Li$_{4}$Sn (space group Fm$\bar{3}$m) by r2SCAN => crystal density 2.05 g/cm3, energy above the convex hull of competing phases 166 meV atom⁻¹, E$_{coh}$ 2.14 eV/atom
Ba$_{2}$Mn$_{3}$AsP$_{3}$ (space group Imm2) by r2SCAN => enthalpy of formation -1.03 eV/atom
TiVN (space group Pnma) by r2SCAN => enthalpy of formation -1.29 eV/atom
Sr$_{2}$NiTaO$_{6}$ (space group I4/m) by r²SCAN+U => crystal density 7.03 g/cm3, energy above the convex hull of competing phases 31 meV atom⁻¹, density of states at the Fermi energy 0.09 per eV per atom
K$_{3}$MoAsF$_{5}$ (space group P$\bar{1}$) by r²SCAN+U => maximum local magnetic moment 1.65 Bohr magnetons, μ$_{0M}$ 0.00 T, ferromagnetic stabilization energy relative to the lowest competing magnetic order -55 meV per magnetic atom
K2(ClO2)(ClO4) (space group P21/m) by r2SCAN => crystal density 2.39 g/cm3, energy above the convex hull of competing phases 163 meV atom⁻¹, E$_{coh}$ 2.88 eV/atom; vs measured: K2(ClO2)(ClO4) (monoclinic, P21/m): density = 2.32 g/cm³ (specific gravity)
CaF$_{2}$ (space group I4/mmm) by PBE => crystal density 3.49 g/cm3, energy above the convex hull of competing phases 399 meV atom⁻¹, E$_{coh}$ 4.93 eV/atom; vs measured: CaF2 (Fm-3m): density = 3.18 g/cm³ (natural), cohesive energy = 1549 kJ/mol (atomization energy of the solid, per formula unit)
Ni$_{2}$Co$_{3}$O$_{8}$ (space group R$\bar{3}$m) by r2SCAN => crystal density 5.50 g/cm3, energy above the convex hull of competing phases 63 meV atom⁻¹, E$_{coh}$ 4.67 eV/atom, density of states at the Fermi energy 0.20 per eV per atom
NiPdCu$_{2}$ (space group P4/mmm) by r2SCAN => enthalpy of formation 0.01 eV/atom
Fe2ErB2 (space group I4/mmm), non-spin-polarized by PBE => B$_{0}$ 121 GPa
Si$_{2}$ON$_{2}$ (space group Pbca) by PBE => crystal density 2.83 g/cm3, energy above the convex hull of competing phases 17 meV atom⁻¹, E$_{coh}$ 6.15 eV/atom; vs measured: Si2ON2 (Cmc21): density = 2.8 g/cm³ (theoretical (fully dense) density)
Gd$_{2}$NiGe$_{2}$ (space group C2/m) by r2SCAN (remark: the magnetic order is undecided) => magnetic moment 0.00 μB per atom
RbFe$_{2}$Te$_{3}$ (space group Cmcm) by PBE => enthalpy of formation -0.35 eV/atom
Rb2CuTaS4 (space group C2) by an optimally tuned hybrid (PBE-based, with a spin-orbit correction) => calculated lowest direct band gap minus fundamental band gap from the optimally tuned hybrid 0.21 eV
Na$_{2}$CrTcO$_{6}$ (space group P2$_{1}$/c) by r²SCAN+U => magnetic moment 0.00 μB per atom
RbBeNbO$_{4}$ (space group I$\bar{4}$) by HSE06 => enthalpy of formation -2.64 eV/atom
LaUN2 (space group R-3m) by PBE => magnetic moment 0.22 μB per atom
SrZnSb2 (space group I4/mmm) by r2SCAN => volume 28.0 Å³ per atom; vs measured: SrZnSb2 (Pnma): volume = 28.08 Å³/atom (diffraction)
Cu$_{3}$PSeS$_{3}$ (space group Pmn2$_{1}$) by r²SCAN+rVV10 => volume 17.7 Å³ per atom
Cr$_{2}$AsO$_{6}$ (space group C2/m) by r2SCAN => maximum local magnetic moment 2.08 Bohr magnetons, μ$_{0M}$ 0.00 T, ferromagnetic stabilization energy relative to the lowest competing magnetic order -9.1 meV per magnetic atom
Na$_{2}$BO$_{2}$(OH) (space group Pnma) by G0W0 from r²SCAN, before the exciton => calculated G₀W₀ quasiparticle gap (excitonic effects neglected) 7.63 eV
MnCrI$_{5}$ (space group C2/m) by r²SCAN+U => magnetic moment 1.14 μB per atom
Ba$_{2}$AgBSe$_{4}$ (space group Fddd) by HSE06 => calculated electronic band gap 2.75 eV
Cs2CdI4 (space group C2221) by r²SCAN+rVV10 => crystal density 4.36 g/cm3, energy above the convex hull of competing phases 21 meV atom⁻¹, E$_{coh}$ 2.57 eV/atom
Y$_{2}$AsO$_{2}$ (space group P$\bar{3}$m1) by r2SCAN => modulus of rigidity 31 GPa, elastic modulus (E) 86 GPa
Li$_{3}$Co$_{4}$S$_{8}$ (space group P$\bar{3}$m1) by r2SCAN => S p contribution to the DOS at the Fermi level 60 %
La2NiOsO6 (space group P21/c) by PBE => crystal density 8.13 g/cm3, energy above the convex hull of competing phases 121 meV atom⁻¹, E$_{coh}$ 6.16 eV/atom
CsCuSe$_{3}$ (space group P$\bar{1}$) by r2SCAN => magnetic moment 0.00 μB per atom
Li$_{3}$Ni$_{2}$Mn$_{3}$O$_{8}$ (space group C2/m) by r²SCAN+rVV10 => volume 8.7 Å³ per atom
Bi$_{2}$FeO$_{2}$F$_{4}$ (space group Cmce) by r²SCAN+U => crystal density 8.07 g/cm3, energy above the convex hull of competing phases 25 meV atom⁻¹
Li$_{6}$Mg$_{3}$Si$_{2}$ (space group Pmm2) by HSE06 => crystal density 1.42 g/cm3, energy above the convex hull of competing phases 69 meV atom⁻¹
Be28Al3C14N3 (space group Imm2), compare: mixture by PBEsol against the same mixture => energy above the competing phase assemblage at the GGA-PBEsol level 32 meV atom⁻¹